Calculated properties

| compound | symmetry | system | method | remark | result |
|---|---|---|---|---|---|
| ZrMnSb | P4/nmm, no. 129 | - | DFT-r2SCAN | - | net magnetic moment 0.00 μB per atom |
| Nb₃B₂ | P4/mbm, no. 127 | - | DFT-PBEsol | - | volume 12.4 Å³ per atom |
| K₂SnSe₃ | P1̄, no. 2 | - | DFT-HSE06 | - | calculated least direct gap 2.60 eV; calculated band gap with spin-orbit coupling 2.54 eV |
| Mn₃Pd₄ | I4/mmm, no. 139 | - | DFT-r2SCAN | - | largest atomic moment 4.13 μB; magnetisation 0.00 T; size of the spin polarisation at Fermi level 0.00 %; lead of parallel spins over the best other order -156 meV per magnetic atom |
| (201)-oriented Nd₂MgNi₂ surface | P4/mbm, no. 127 | slab: large | DFT-r2SCAN | - | adsorption energy of COOH by r2SCAN -2.73 eV; adsorption energy of HCOO by r2SCAN -3.71 eV; adsorption energy of COOH less that of HCOO by r2SCAN 0.982 eV |
| Ba2RhCu | P63/mmc | - | r2SCAN+rVV10, from the Fermi surface | - | mean plasma frequency 2.04 eV |
| Gd(CN₂)F | Cmcm, no. 63 | - | an estimate of Ce³⁺'s light (PBEsol ΔSCF and a learned potential's force constants) | - | estimated Stokes shift of Ce³⁺ 0.74 eV; estimated width of each of Ce³⁺'s two emission bands at 300 K 352 meV |
| Ag₃Cu₃P₂S₈ | P1, no. 1 | - | DFT-r2SCAN | - | shear modulus 23 GPa; Young's modulus 61 GPa |
| Pd₆Zn₃In | P2₁/m, no. 11 | - | DFT-r2SCAN | - | mean energy of a set of vacancies 0.82 eV |
| half-Heusler HoPtSb | - | - | DFT-r2SCAN | - | density 11.39 g/cm³; energy above competing phases -194 meV/atom |
| ordered Mg₀.₆Cd₀.₄Se | I4̄m2, no. 119 | - | a search for surface states (r2SCAN+rVV10) | may differ on a face or cut of like energy | calculated reach of empty surface states into the gap 0.00 eV; calculated reach of filled surface states into the gap 0.11 eV; calculated part of the gap that surface states fill 0.11 eV |
| Y₂Al₃Si | Pmm2, no. 25 | - | DFT-r2SCAN | - | density 3.77 g/cm³; energy above competing phases 44 meV/atom; cohesive energy 4.53 eV/atom; states at Fermi level 0.37 per eV per atom |
| Li₅RhZn₂ | R3̄m, no. 166 | - | DFT-r2SCAN | - | volume 15.1 Å³ per atom |
| Ba₇ZnTa₃₂O₈₈ | P312, no. 149 | - | DFT-HSE06 | - | calculated band gap with spin-orbit coupling 4.73 eV |
| (112̄0)-oriented ZnInAlO₄ surface | R3m, no. 160 | - | DFT-r2SCAN | - | surface energy 1.29 J/m² |
| In₂Se₂S | I4₁md, no. 109 | Feᵢ center | r2SCAN+rVV10 | - | binding energy of one added Fe atom -1.97 eV; volume that one added Fe atom takes up -9.4 Å³; change of the cell's net moment with one Fe atom added 2 μB |